Calculated properties

| Formula | Space group | Case | experiment | Functional | Cell volume per atom [Å³ per atom] |
|---|---|---|---|---|---|
| Janus SnSSe | P3m1 | - | - | PET-MAD-S 1.6+D3(BJ) (machine-learned potential) | 24.4 |
| GaAs | - | - | volume = 22.59 Å³/atom (diffraction) | MS2 | 23.0 |
| SbAlNAs | P3m1 | - | - | GGA-PBEsol | 20.1 |
| CrN | P63/mmc | - | CrN (Fm-3m): volume = 8.92 Å³/atom (diffraction) | SevenNet-0 (machine-learned potential) | 8.1 |
| CsRbSn2Br6 | P4/mmm | superlattice with 1/1 periodicity | - | GGA-PBE | 40.5 |
| AgPt | Pmmm | superlattice with 3/3 periodicity | - | GGA-PBEsol | 15.7 |
| SbAsS2I2 | P21/m | superlattice with 2/2 periodicity | - | PBE+D3(BJ) | 27.8 |
| zinc-blende AlN | - | - | AlN (P63mc): volume = 10.43 Å³/atom (diffraction) | GGA-PBEsol | 10.5 |
| ZrSnS3Te | P2 | superlattice with 2/2 periodicity | - | GGA-PBEsol | 30.4 |
| In4AlGaAs4Sb2 | P3m1 | superlattice with 2/2 periodicity | - | PET-MAD-S 1.6 (machine-learned potential) | 28.7 |
| β-CuPd | - | superlattice with 1/1 periodicity | CuPd (Pm-3m): volume = 13.34 Å³/atom (diffraction) | LDA | 12.6 |
| IrPt | R-3m | superlattice with 1/1 periodicity | - | PW91 | 15.1 |
| TaVNb2C2N2 | Pm | superlattice with 2/2 periodicity | - | MACE-MPA-0 (machine-learned potential) | 10.8 |
| hexagonal close-packed Al | - | - | Al (Fm-3m): volume = 16.41 Å³/atom (diffraction) | PET-OMAD-S (machine-learned potential) | 16.3 |
| PdFeCoNi | Pmmm | - | - | EAM (force field) | 12.3 |
| TaNbTiCN2 | P1 | superlattice with 2/2 periodicity | - | GGA-PBEsol | 11.1 |
| WSSe | P-6m2 | - | - | GFN1-xTB (tight binding) | 17.9 |
| TaNbCN | P3m1 | superlattice with 2/2 periodicity | - | rSCAN | 11.1 |
| Hf3Zr3AlSn | R-3 | superlattice with 2/2 periodicity | - | GGA-PBEsol | 20.8 |
| MnCdPI | P3m1 | - | - | GGA-PBE | 23.7 |
| InAlSb2 | P3m1 | - | - | GGA-PBEsol | 31.9 |
| SiO2 | Fd-3m | - | volume = 15.04 Å³/atom (diffraction) | rigid-ion Morse (force field) | 17.0 |
| Si3GeSn2 | I-4m2 | - | - | GGA-PBEsol | 25.0 |
| Hf3ZrSiCN2 | P1 | superlattice with 2/2 periodicity | - | GGA-PBEsol | 13.9 |
| 4H-ZnSe | P63mc | - | ZnSe (F-43m): volume = 22.55 Å³/atom (diffraction) | PET-OMAD-S (machine-learned potential) | 22.4 |
| Na6BiP | P-6m2 | 1 + 1 superlattice | - | PET-OMat-S (machine-learned potential) | 27.8 |
| CrNF | Cmmm | - | - | GGA-PBEsol | 10.3 |
| Sr2MgZnF8 | P4/mmm | 2 + 2 superlattice | - | SevenNet-l3i5 (machine-learned potential) | 13.7 |
| TiW2 | Fmmm | - | - | EAM (force field) | 16.4 |
| MoNi3 | Pmmn | - | volume = 11.90 Å³/atom (diffraction) | r²SCAN | 11.6 |
| In3GaTe2SeS | P3m1 | 1 + 1 superlattice | - | rev-vdW-DF2 | 30.9 |
| BaCaNb2O6 | Amm2 | - | - | GGA-PBE | 13.6 |